Computed values

PW91 run on hexagonal MoTaS₂Se₂ (space group P6̄m2, #187), (0001) biaxial strain ε∥ = -3%, ordered-cell indexing (remark: doubtful) finished: density of states within about 0.4 eV of the Fermi level = 0.438 states/eV per atom
GFN1-xTB (tight binding) run on orthorhombic SnGe₇ (space group Amm2, #38), neutral tin monovacancy, calculated in a cell of 32 atoms finished: density of states within about 0.4 eV of the Fermi level = 0.247 states/eV per atom
DFT-LDA run on CoRhAg2Cu4 (space group P4/nmm) finished: density of states within about 0.4 eV of the Fermi level = 0.885 states/eV per atom, spin polarisation near the Fermi level = -49.11 %, largest spin moment on one atom = 1.419 μB
DFT (PBEsol) run on hexagonal Pd₆AlBBi (space group P6̄, #174), neutral palladium monovacancy (10-fold site), calculated in a cell of 27 atoms finished: density of states within about 0.4 eV of the Fermi level = 0.353 states/eV per atom
DFT (PBE) run on C15 TaCo2 (space group Fd-3m) finished: density of states within about 0.4 eV of the Fermi level = 1.452 states/eV per atom, spin polarisation near the Fermi level = -12.57 %, largest spin moment on one atom = 0.343 μB
DFT (PBEsol) run on tetragonal Ru₂LuSi₂ (space group I4/mmm, #139) finished: density of states within about 0.4 eV of the Fermi level = 0.482 states/eV per atom
TPSS run on A7 Sb, neutral hydrogen interstitial, calculated in a cell of 32 atoms finished: density of states within about 0.4 eV of the Fermi level = 0.264 states/eV per atom
DFT-LDA run on rhombohedral MnAsO₃ (space group R3m, #160) finished: density of states within about 0.4 eV of the Fermi level = 0.215 states/eV per atom, spin polarisation near the Fermi level = 27.33 %, largest spin moment on one atom = 3.526 μB
DFT (PBE) run on AlGa3As4 (space group Pm-3m), neutral Ga vacancy, 32-atom cell finished: density of states within about 0.4 eV of the Fermi level = 0.516 states/eV per atom
TPSS run on cubic Ga₄Mn (space group Im3̄m, #229) finished: density of states within about 0.4 eV of the Fermi level = 0.308 states/eV per atom, largest spin moment on one atom = 1.393 μB; vs experiment: ordered moment = 0.8 μB (cubic PtHg4 type, for Mn, 1.5 K, neutron powder diffraction)
AM05 run on MoCrRe₂O₁₂, two-dimensional structure finished: density of states within about 0.4 eV of the Fermi level = 0.180 states/eV per atom, spin polarisation near the Fermi level = 12.65 %
DFT (PBEsol) run on Ag2AuIn (space group F222) finished: density of states within about 0.4 eV of the Fermi level = 0.289 states/eV per atom, energy of mixing from Au3In and Ag3In in the I4/mmm structure = -32.03 meV/atom
DFT (PBEsol) run on VGe3 (space group Pm-3n), Hf substituting for V, 12.5% Hf finished: density of states within about 0.4 eV of the Fermi level = 0.687 states/eV per atom, spin polarisation near the Fermi level = -8.52 %, net spin moment of the cell = 11.54 μB, largest spin moment on one atom = 1.421 μB
DFT (PBEsol) run on MnV (space group Pm-3m), Ag substituting for V, 1 in 16 finished: density of states within about 0.4 eV of the Fermi level = 0.650 states/eV per atom
DFT (r2SCAN) run on monoclinic NbTaZrN₃ (space group Cm, #8) finished: density of states within about 0.4 eV of the Fermi level = 0.319 states/eV per atom
DFT (PBEsol) run on rhombohedral Ga₂NP (space group R3m, #160), oxygen-on-nitrogen substitution, substituted fraction x = 1/7 finished: density of states within about 0.4 eV of the Fermi level = 0.106 states/eV per atom
DFT (r2SCAN) run on tetragonal Ni₆PtMn (space group P4/mmm, #123) finished: density of states within about 0.4 eV of the Fermi level = 0.927 states/eV per atom, spin polarisation near the Fermi level = -61.05 %, largest spin moment on one atom = 3.611 μB
DFT (PBEsol) run on tetragonal Al₄CuIr (space group I422, #97), zinc-on-aluminum substitution, substituted fraction x = 1/16 finished: density of states within about 0.4 eV of the Fermi level = 0.406 states/eV per atom
MS2 run on FeI₂, two-dimensional structure, at an in-plane biaxial strain of +0.5% (remark: not the ground state) finished: density of states within about 0.4 eV of the Fermi level = 0.782 states/eV per atom, spin polarisation near the Fermi level = -93.85 %, largest spin moment on one atom = 3.386 μB
DFT-LDA run on rhombohedral Mo₂Ti₂C₃ (space group R3m, #160), neutral titanium monovacancy (site 2 of 2), calculated in a cell of 28 atoms finished: density of states within about 0.4 eV of the Fermi level = 0.484 states/eV per atom
DFT (PBEsol) run on tetragonal AuSrSi₃ (space group I4mm, #107), (001) biaxial strain ε∥ = +0.75%, ordered-cell indexing finished: density of states within about 0.4 eV of the Fermi level = 0.259 states/eV per atom
DFT-LDA run on Ir, iron at a substitutional site, substituted fraction x = 1/27 finished: density of states within about 0.4 eV of the Fermi level = 0.894 states/eV per atom, spin polarisation near the Fermi level = 2.79 %, net spin moment of the cell = 1.18 μB, largest spin moment on one atom = 1.648 μB
DFT (r2SCAN) run on cubic Ti₄C₃N (space group Pm3̄m, #221), neutral interstitial carbon, calculated in a cell of 32 atoms finished: density of states within about 0.4 eV of the Fermi level = 0.248 states/eV per atom
DFT (PBE) run on delta-HfN finished: density of states within about 0.4 eV of the Fermi level = 0.305 states/eV per atom
DFT (PBEsol) run on rhombohedral PtRu₂ (space group R32, #155), palladium-on-ruthenium substitution (next to 6 Pt and 6 Ru), substituted fraction x = 1/16 finished: density of states within about 0.4 eV of the Fermi level = 1.179 states/eV per atom
DFT (PBEsol) run on orthorhombic PtRuRe₂Si₂ (space group Pmn2₁, #31), neutral silicon monovacancy (next to 3 Pt, 5 Re and 1 Ru), calculated in a cell of 24 atoms finished: density of states within about 0.4 eV of the Fermi level = 0.579 states/eV per atom
r2SCAN+SOC run on Ta2AsP (space group P-6m2), neutral Ta vacancy, 36-atom cell finished: density of states within about 0.4 eV of the Fermi level = 0.322 states/eV per atom
DFT (r2SCAN) run on trigonal SnSi₃C₂Ge₂ (space group P3m1, #156) (remark: doubtful) finished: density of states within about 0.4 eV of the Fermi level = 0.093 states/eV per atom
WC run on monoclinic Al₂Cu₃Pt₅ (space group C2/m, #12) finished: density of states within about 0.4 eV of the Fermi level = 0.487 states/eV per atom
DFT-LDA run on tetragonal GaLa₆As (space group P4/mmm, #123) finished: density of states within about 0.4 eV of the Fermi level = 1.080 states/eV per atom
DFT (PBEsol) run on Ba2SrCa3Hg4 (space group Pm) finished: density of states within about 0.4 eV of the Fermi level = 0.919 states/eV per atom, energy of mixing from Sr3Ca3Hg4 and Ba3Ca3Hg4 in the Amm2 structure = 4.196 meV/atom
DFT (PBEsol) run on hexagonal Nb₄C₂PS (space group P6̄m2, #187), neutral sulfur-on-phosphorus antisite, 32-atom supercell at +2.4% (0001) epitaxial strain finished: density of states within about 0.4 eV of the Fermi level = 0.400 states/eV per atom